Computed values

formula; space group; case; observed; method; remark; result
ordered Mg0.8Cd0.2O; Immm; -; -; DFT-LDA; -; theoretical E_g 2.41 eV
Ba2TiFeO6; P4/mmm; -; -; PET-OMat-S (machine-learned potential); -; bulk elastic modulus 129 GPa
ordered Ge0.5Si5.5C; R3m; (0001) in-plane biaxial strain of -2.4%; -; PET-OMat-S (machine-learned potential); -; "E(ε) − E(0) 11.74 meV per atom; mean in-plane stress σ_∥ (positive = tensile) -4.578 GPa"
PtTe; R-3m; (0001) in-plane biaxial strain of +1.5%; -; rev-vdW-DF2; -; lattice strain perpendicular to the (0001) planes -1.971 %
PNbS4; Cm; -; -; DFT (PBEsol); doubtful; electron band mass 0.33 mₑ
In2GaAlSb4; Pmm2; -; -; r2SCAN0; -; theoretical minimum direct band gap 1.409 eV
WMoS2Se2; -; sheet, +0.75% biaxial strain in its plane; -; HSE06@PBE; -; valence band maximum below the vacuum level 5.64 eV
Hf4In2CN; P-3m1; -; -; r2SCAN meta-GGA; doubtful: it includes the strain energy of another functional's geometry; ΔH_f -1.02 eV atom⁻¹
Na2NiAs2; Cmcm; -; -; MACE-MPA-0 (machine-learned potential); -; bulk elastic modulus 29 GPa
MoReS4; -; 2D sheet, under an in-plane biaxial strain of +3%; -; r2SCAN+SOC; -; work function φ 4.56 eV
ordered GaTe0.25Se0.75; P3m1; (0001) in-plane biaxial strain of +0.5%; -; PBE+D3(BJ); -; "harmonic mean of the directional hole effective masses 0.127 mₑ; E(ε) − E(0) 0.359 meV per atom; mean in-plane stress σ_∥ (positive = tensile) 0.508 GPa"
ordered Ge0.875Si0.125; P3m1; (0001) in-plane biaxial strain of +3%; -; DFT (PBE); -; average volume per atom 24.5 Å3/atom
YInAl2O6; R32; (0001) in-plane biaxial strain of -2%; -; DFT (PBE); -; "a-axis lattice constant 5.163 Å; c-axis lattice parameter 13.02 Å; calculated density 5.862 g/cc; avg. NN distance r_NN 1.940 Å; d_min(In–first shell) 2.098 Å; longest In bond length in the first coordination shell 2.098 Å"
MoS2; -; 2D sheet, under an in-plane biaxial strain of -0.8%; -; DFT (PBE); without LO-TO splitting; highest optical phonon frequency at Γ 466 cm^-1
Pb2ZrHfO6; P4mm; -; -; RPBE; -; electron band mass 0.34 mₑ
NaCl-type AgCl; -; (111) in-plane biaxial strain of +0.8%; unstrained AgCl (Fm-3m): highest zone-centre phonon = 105 cm⁻¹ (290 K, far-infrared reflection); DFT (PBE); without LO-TO splitting; highest optical phonon frequency at Γ 93 cm^-1
Li2TaNbN2Cl2; P-6m2; -; -; DFT-LDA; -; density of states within about 0.4 eV of the Fermi energy 0.430 states/eV per atom
WSbO5; Pnma; -; -; DFT (PBE); -; theoretical E_g 0.00 eV
Ta2WCo9; R3m; -; -; DFT (PBEsol); -; "a-axis lattice constant 5.069 Å; c-axis lattice parameter 18.42 Å; calculated density 13.08 g/cc; avg. NN distance r_NN 2.451 Å; d_min(W–first shell) 2.503 Å; longest W bond length in the first coordination shell 2.544 Å"
LiAlMn4Se8; F-43m; -; -; SevenNet-l3i5 (machine-learned potential); not the ground state; average volume per atom 21.8 Å3/atom
CaZn2PSb; P3m1; -; -; DFT-LDA; -; density of states within about 0.2 eV of the Fermi energy 0.055 states/eV per atom
InMn7O12; C2/m; -; -; PBE+U; -; "a-axis lattice constant 10.43 Å; lattice constant b 7.708 Å; c-axis lattice parameter 7.433 Å; conventional unit-cell parameter β 134.1 deg"
HfWTi3C5; R3m; -; -; PET-OMat-S (machine-learned potential); -; ΔH_f -0.72 eV atom⁻¹
ZnSiN2; R3m; +2.4% biaxial strain in the (0001) plane, other dimensions held; -; DFT (PBEsol); without LO-TO splitting; highest optical phonon frequency at Γ 963 cm^-1